Simulation summary

[DFT-r2SCAN] hcp Cu in P63/mmc (remark: without LO-TO splitting): highest zone-center phonon = 254 cm-1
[rev-vdW-DF2] ZrS in P4/nmm, -2.25% biaxial strain in the (001) plane, other dimensions held: density of states within about 0.2 eV of the Fermi level = 0.652 states/eV per atom, energy relative to the unstrained cell = 21.25 meV/atom, mean in-plane stress, positive in tension = -8.630 GPa
[PBE0@PBE] BaSrHf₂O₆ in P4/mmm, +1% uniaxial strain along [001]: computed band gap = 6.11 eV
[MACE-MPA-0 (machine-learned potential)] Sc₂AlBiO₆ in R3: lowest optical phonon at the zone centre (negative if imaginary) = 108.2 cm⁻¹
[DFT-PBE] FeAsO₄ in Cmcm: largest spin moment on one atom = 3.962 μB [expt.: FeAsO4 (P21/c): ordered moment = 4.01 μB (for Fe, 4.2 K, time-of-flight neutron powder diffraction)]
[MACE-MPA-0 (machine-learned potential)] NiAl₅ in R3̄c: lowest optical phonon at the zone centre (negative if imaginary) = 42.78 cm⁻¹
[DFT-PBE] SrPbZr₂O₆ in Pmm2, -2.4% uniaxial strain along [010]: volume = 14.7 Å³/atom
[DFT-r2SCAN] CsGaF₄ in I4̄m2: formation energy = -2.91 eV/atom
[rSCAN] B3 BeSe, -2.4% uniaxial strain along [111]: volume = 16.9 Å³/atom
[GW (G₀W₀@PBE)] CsI in P63/mmc, at 1 GPa: computed band gap = 6.11 eV [expt.: CsI (B2 (CsCl-type), Pm-3m) at ambient pressure: band gap = 6.3 eV]
[DFT-PBEsol] LiHgC₁₂ in P6/mmm (remark: without LO-TO splitting): highest zone-center phonon = 1411 cm-1
[DFT-PBE] nordenskiöldine (CaB₂SnO₆), at 12 GPa: lattice constant a = 4.831 Å, lattice constant c = 15.44 Å, density = 4.414 g/cm³, mean distance to the nearest neighbour = 1.532 Å, shortest distance from Ca to its first shell of neighbours = 2.293 Å, longest distance from Ca to its first shell of neighbours = 2.293 Å [expt.: CaB2SnO6 (nordenskiöldine, dolomite type, R-3) at ambient pressure: density = 4.2 g/cm³ (natural mineral); CaB2SnO6 (R-3) at ambient pressure: a = 4.858, c = 16.08 Å (diffraction)]
[MACE-MPA-0 (machine-learned potential)] SrGa₂O₄ in Cc: volume = 15.1 Å³/atom [expt.: SrGa2O4 (P21/c): volume = 14.42 Å³/atom (diffraction)]
[PET-OMat-S (machine-learned potential)] VSe in P6₃/mmc: volume = 17.9 Å³/atom [expt.: volume = 16.59 Å³/atom (diffraction)]
[r2SCAN+rVV10] Sn₂PtTe₆ in P3̄m1 (remark: doubtful): density of states within about 0.2 eV of the Fermi level = 0.435 states/eV per atom
[EAM (force field)] FePd₂Pt in Pmmm: volume = 13.8 Å³/atom